Calculated properties

| Formula | Space group | System | Method | Remark | Volume [Å³ per atom] | expt. |
|---|---|---|---|---|---|---|
| TlZnCsF4 | I4mm | +1% strain applied along the [001] axis | r²SCAN+SOC | - | 18.3 | - |
| cubic double perovskite strontium aluminum tantalate | - | - | SevenNet-0 (machine-learned potential) | - | 12.1 | - |
| Sn2HfSe6 | R-3 | +3.6% strain applied along the [11-20] axis | r²SCAN+D3(BJ) | - | 26.8 | - |
| Bi3AgSe6 | P-1 | - | vdW-DF3-opt1 | - | 27.0 | - |
| Ca2CuO3 (dicalcium cuprate) | Immm | -2% strain applied along the [100] axis | PET-OMat-S (machine-learned potential) | - | 12.6 | unstrained Ca2CuO3 (Immm): volume = 12.56 Å³/atom (diffraction) |
| Zn2KBO3Cl2 | R32 | +1.5% biaxial strain parallel to (0001) | LDA | - | 19.5 | - |
| La3Ga2 | I4/mmm | -3% biaxial strain in the (001) plane | HSEsol | doubtful: it relaxed to a cell whose proportions differ from the given one's by over 8% | 29.2 | - |
| CaTa2O6 (calcium metatantalate) | C2/m | - | PET-OMAD-S (machine-learned potential) | - | 13.7 | CaTa2O6 (Pnma): volume = 12.41 Å³/atom (diffraction) |
| AgPt2 | I4/mmm | - | HSE | - | 15.9 | - |
| SnPb3SeTe3 | P4/mmm | +2% biaxial strain parallel to (001) | PET-OMat-S (machine-learned potential) | - | 34.7 | - |
| 1T-ZrS2 | P-3m1 | - | r²SCAN+D3(BJ) | - | 22.7 | - |
| SnHfS4 | Cm | - | PET-OMat-S+D3(BJ) (machine-learned potential) | - | 22.2 | - |
| SnAgCuBaS3Se | P1 | - | HSE | - | 25.8 | - |
| Ga4InAs4Sb | R3m | - | LDA | - | 24.4 | - |
| Sb2O2S | P21/m | - | LDA | - | 19.4 | - |
| GaNiPd | P4/nmm | - | GGA-PBEsol | - | 13.2 | - |